MgZn2-type ZrRe2: calculated and measured properties

### Electron-phonon coupling
| source | value | notes |
|---|---|---|
| r2SCAN meta-GGA | 0.96 | calculated |
| PBEsol+SOC | 0.88 | calculated |
| linear response in PBEsol | 0.89 | calculated |
| lab | 0.69 | hexagonal C14 Laves (MgZn2-type), by McMillan's formula, heat capacity and Tc with McMillan inversion |
| lab | 0.7 | hexagonal MgZn2-type C14 Laves phase, ceramic, by McMillan's formula, specific heat with McMillan formula |

### Lattice constant c
| source | value | notes |
|---|---|---|
| r2SCAN meta-GGA | 8.648 Å | calculated |
| DFT (PBE) | 8.671 Å | calculated |
| lab | 8.593 Å | MgZn2 type (C14), X-ray diffraction |
| lab | 8.58 Å | MgZn2 type (C14) |
| lab | 8.635 Å | MgZn2 type (C14) |

### Lattice constant a
| source | value | notes |
|---|---|---|
| DFT (PBE) | 5.292 Å | calculated |
| r2SCAN meta-GGA | 5.275 Å | calculated |
| lab | 5.262 Å | MgZn2 type (C14), X-ray diffraction |
| lab | 5.27 Å | polycrystal, powder XRD |
| lab | 5.267 Å | MgZn2 type (C14) |
| lab | 5.27 Å | MgZn2 type (C14) |